compound  symmetry  theory  result  experimental value
BaCuSb  P63/mmc  r2SCAN+rVV10  density 6.22 g/cm^3; decomposition energy (negative if stable) -22 meV per atom; crystal binding energy relative to isolated atoms 3.89 eV per atom; Fermi-level density of states 0.06 per eV per atom  -
zircon-type ScVO4  I41/amd  r2SCAN  bulk modulus B<sub>0</sub> 165 GPa  bulk modulus 178 GPa (zircon, 300 K, high-pressure powder XRD)